Simulation summary

Formula  Symmetry  Case  experiment  Functional  Remark  Result
delta-Lu6O12U  -  -  -  r2SCAN  -  volume 13.4 Å³/atom
Ni-In compound Ni2In  No. 62  -  -  WC  -  density of states within about 0.4 eV of the Fermi level 0.788 states/eV per atom
Cr5NiSe8  P2/m  -  -  r2SCAN  -  density 5.771 g/cm³; mean distance to the nearest neighbour 2.532 Å; lattice constant a 6.398 Å; lattice constant b 3.659 Å; lattice constant c 11.69 Å; β of the conventional cell 91.11 °
C12H12N2S2  No. 2  at 3 GPa  -  HSE12s  -  calculated smallest direct gap 3.394 eV; hole mass (harmonic mean over directions) 1.497 m_e
Ag2ZnAlTe4 (silver zinc aluminum telluride)  No. 39  -  -  PBEsol  -  calculated band gap 0.00 eV
Se4Sr5Te  No. 87  -  -  SOGGA  -  elastic constant C13 13.03 GPa; elastic constant C33 103.2 GPa; elastic constant C44 19.13 GPa; Poisson's ratio (Hill average) 0.240; longitudinal speed of sound in a polycrystal 4.102 km/s; transverse speed of sound in a polycrystal 2.400 km/s
As2La8SSeTe4  No. 12  -  -  PET-OMat-S (machine-learned potential)  -  shear modulus (Hill average) 28.88 GPa; Young's modulus (Hill average) 74.47 GPa; Poisson's ratio (Hill average) 0.289; longitudinal speed of sound in a polycrystal 3.938 km/s; transverse speed of sound in a polycrystal 2.145 km/s; elastic Debye temperature 226.4 K
Ti-V-W-Co compound TiVWCo9  No. 160  -3.6% biaxial strain in the (11-20) plane  -  PBEsol  -  volume 10.4 Å³/atom
MoCoSi (molybdenum cobalt silicide)  No. 129  -  -  HSE06  -  bulk modulus 267 GPa
Ba2BiCa2Cu4Sb3  No. 8  -  -  PET-MAD-S 1.6 (machine-learned potential)  -  bulk modulus 49 GPa
Cs2UI6  Fm-3m  -  -  LDA+U  -  net moment 0.22 μB/atom
Mg2Al2Se5 (magnesium aluminum selenide)  No. 164  +3% shear strain between [1-100] and [0001]  -  r2SCAN  -  hole mass (harmonic mean over directions) 0.699 m_e
PtCuF4 (platinum copper fluoride)  No. 71  -  -  r²SCAN+D3(BJ)  -  net moment 0.11 μB/atom
Ta6FeC3S6  C2/m  -  -  MACE-MPA-0 (machine-learned potential)  without LO-TO splitting  top optical phonon 572 cm-1
Rb2MgGeS4  I-42m  -  -  HSE06  doubtful  mean electron mass 0.34 m_e
willemite-II N4Si3  -  +0.5% biaxial strain in the (001) plane  -  PBEsol  doubtful  hole mass (harmonic mean over directions) 1.320 m_e
Co-Ag-Cu compound CoAgCu3  No. 160  -3% biaxial strain in the (0001) plane  -  vdW-DF-C09  -  net moment 0.30 μB/atom
Sr2RhCoSi2  P-4m2  +3.6% biaxial strain in the (001) plane  -  r2SCAN  -  calculated band gap 0.00 eV
AlHfMgO6Sc  No. 146  -  -  BLYP  -  hole mass (harmonic mean over directions) 1.506 m_e
CdTeO4  Pmn21  -  -  PBEsol  -  mean electron mass 0.25 m_e
CsAgS3 (cesium silver sulfide)  No. 15  +2% biaxial strain in the (001) plane  -  HSE06  -  lattice constant a 6.344 Å; lattice constant b 14.05 Å; lattice constant c 7.614 Å; density 3.541 g/cm³; mean distance to the nearest neighbour 2.425 Å; shortest distance from Ag to its first shell of neighbours 2.369 Å
Ta-Ru-Zn compound Ta3Ru4Zn  No. 166  -  -  HISS  -  calculated band gap 0.00 eV
LaPdAs (lanthanum palladium arsenide)  No. 187  -  -  AM05  without LO-TO splitting  top optical phonon 219 cm-1
Ba2SrSn2O7 (barium strontium tin oxide)  No. 139  at 15 GPa  -  PBEsol  doubtful  hole mass (harmonic mean over directions) 2.084 m_e
La2Pt3ZnSn4  P-4m2  +3% biaxial strain in the (001) plane, other dimensions held  -  OFR2  -  calculated band gap 0.00 eV
CKN5O2  No. 9  -  -  TASK  -  calculated band gap 3.44 eV
CoNiCl6 (cobalt nickel chloride)  No. 162  +2% uniaxial strain along [0001]  -  rev-vdW-DF2  -  lattice constant a 5.869 Å; lattice constant c 5.752 Å; density 3.197 g/cm³; mean distance to the nearest neighbour 2.249 Å; shortest distance from Co to its first shell of neighbours 2.242 Å; longest distance from Co to its first shell of neighbours 2.242 Å
Ca8Pd5AuZn2  Fmm2  Fmm2 order with 50% unlike pairs  -  HSE06  doubtful: it includes the strain energy of another functional's geometry  energy relative to the Fmm2 order with 33% unlike pairs 14.32 meV/atom
TaIn2O4  Imma  -  -  HSE06  -  density of states within about 0.4 eV of the Fermi level 0.104 states/eV per atom
KPrS2  R-3m  -  volume 27.77 Å³/atom (302 K, diffraction)  r2SCAN  -  volume 28.0 Å³/atom
MnO6RaTe  No. 149  -  -  PBEsol  -  net moment 0.33 μB/atom
MgTaO2  C2/m  -  -  r²SCAN+rVV10  doubtful: it includes the strain energy of another functional's geometry  energy of formation -2.36 eV/atom